DFT results

| Formula | Space group | System | lab value | Functional | Volume [Å³/atom] |
|---|---|---|---|---|---|
| BaSrZr2O6 | Cmcm | +1.6% biaxial strain in the (001) plane | - | MACE-MPA-0 (machine-learned potential) | 15.2 |
| tetragonal yttrium nickel borocarbide (YNi2B2C) | I4/mmm | pressure: 5 GPa | - | SevenNet-0 (machine-learned potential) | 10.6 |
| Ba2OTe | P3m1 | at 4.5 GPa | Ba2OTe (P4/nmm) at ambient pressure: volume 31.49 Å³/atom (200 K, diffraction) | PBE | 34.8 |
| InN | F-43m | - | InN (P63mc): volume 15.39 Å³/atom (diffraction) | PBEsol | 15.4 |
| tetragonal InScSe3 | I-4m2 | (001) in-plane biaxial strain of -1.5% | - | PBEsol | 25.2 |
| tetragonal CdTi | P4/nmm | - | volume 18.88 Å³/atom (diffraction) | MACE-MPA-0 (machine-learned potential) | 19.2 |
| rhombohedral barium titanate | - | - | volume 12.84 Å³/atom (diffraction) | PBE+U | 13.4 |
| tetragonal Bi2LaO4Cl | P4/mmm | - | - | PET-OMat-S (machine-learned potential) | 18.4 |